First-principles data

Sb2Sn2O7 [Fd-3m] was studied in PBE (remark: doubtful: it includes the strain energy of another functional's geometry), where its energy of formation equals -1.15 eV per atom. C2CrMo [#194] was studied in PET-OMat-S (machine-learned potential), where its elastic constant C44 equals 280.1 GPa, its Poisson's ratio (Hill average) equals 0.222, its longitudinal speed of sound in a polycrystal equals 9.358 km/s, its transverse speed of sound in a polycrystal equals 5.597 km/s and its elastic Debye temperature equals 874.2 K. HfN2Nb [#123] was studied in PBE, where its density of states within about 0.2 eV of the Fermi level equals 0.447 states/eV per atom and its mean Fermi velocity equals 8.275 10⁵ m/s. A 2D form of BrCrS (uniaxially strained in-plane by +2.4%, normal to a shortest lattice vector) was studied in PBE, where its largest spin moment on one atom equals 2.933 μB, its energy relative to the unstrained cell equals 4.599 meV/atom and its uniaxial stress, positive in tension equals 2.195 N/m. Within PBEsol, CdMgGa4O8 [F-43m] is found to have a theoretical band gap of 2.29 eV. LiCo2OF3 [R3m] was studied in PBE+U, where its energy of formation equals -2.25 eV per atom. Within GFN1-xTB (tight binding), InGaN2 [P3m1] (-0.75% biaxial strain in the (0001) plane) is found to have a volume of 14.8 Å³ per atom. Within PBE, SrAg4Bi2 [R-3m] is found to have a lattice constant a of 4.887 Å, a lattice constant c of 25.64 Å, a density of 8.803 g/cm³ and a mean distance to the nearest neighbour of 3.009 Å. Within PBEsol, a 2D form of ordered W0.5Mo0.5S2 is found to have an electron affinity of 4.15 eV. SiGe3 [P-4m2] (-3% biaxial strain in the (001) plane, other dimensions held) was studied in revPBE, where its theoretical smallest direct gap equals 0.712 eV. 8H-ZnS [P63mc] (+4.5% uniaxial strain along [0001], other dimensions held) was studied in Stillinger-Weber (force field), where its energy relative to the unstrained cell equals 12.71 meV/atom and its uniaxial stress, positive in tension equals 4.800 GPa. Al3NiRu2 [#65] ((001) biaxial strain, ε = +0.75%) was studied in PBEsol, where its longest distance from Ru to its first shell of neighbours equals 3.027 Å and its strain normal to the (001) plane equals -0.545 %. A 2D form of S2Sn was studied in r²SCAN, where its hole mass (harmonic mean over directions) equals 0.463 m_e. Within LDA, a sheet of ScSbSeTe2 (+1% uniaxial strain along a shortest lattice vector) is found to have a theoretical smallest direct gap of 0.772 eV. ordered LiTa0.5Nb0.5O3 [#146] ((0001) biaxial strain, ε = +1.6%) was studied in mBJ (remark: doubtful), where its hole mass (harmonic mean over directions) equals 2.774 m_e. Within PBEsol+D3(BJ), ordered AlAs0.5Sb0.5 [#160] is found to have a mean electron mass of 0.08 electron masses. Within HSE06@PBE, a sheet of In2SeS is found to have a theoretical band gap of 2.26 eV. Al4Be5Fe2 [#12] was studied in PBE, where its volume equals 11.3 Å³ per atom. fluorite F2Mg (uniaxial [110] strain of -3%) was studied in PET-OMAD-S (machine-learned potential), where its lowest optical phonon at the zone centre (negative if imaginary) equals 205.9 cm⁻¹. Cd2Bi2O7 [Fd-3m] was studied in MACE-MPA-0 (machine-learned potential), where its shear modulus (Hill average) equals 52.65 GPa, its Young's modulus (Hill average) equals 134.9 GPa, its elastic constant C11 equals 179.3 GPa, its elastic constant C12 equals 64.46 GPa, its elastic constant C44 equals 49.68 GPa and its Poisson's ratio (Hill average) equals 0.281. 2H-Ag was studied in PBE+D3(BJ), where its lowest optical phonon at the zone centre (negative if imaginary) equals 74.69 cm⁻¹. Within Stillinger-Weber (force field), ordered Cd0.5Hg0.5S [#115] ((001) biaxial strain, ε = -2.25%) is found to have a volume of 24.4 Å³ per atom. Within LDA, CrSi2 [#181] is found to have a volume of 11.4 Å³ per atom. As measured, it has a volume of 12.02 Å³/atom (diffraction). BiFeO6PbTi [#44] ((001) biaxial strain, ε = +2%) was studied in PET-OMat-S (machine-learned potential), where its energy relative to the unstrained cell equals 4.856 meV/atom and its mean in-plane stress, positive in tension equals 2.841 GPa.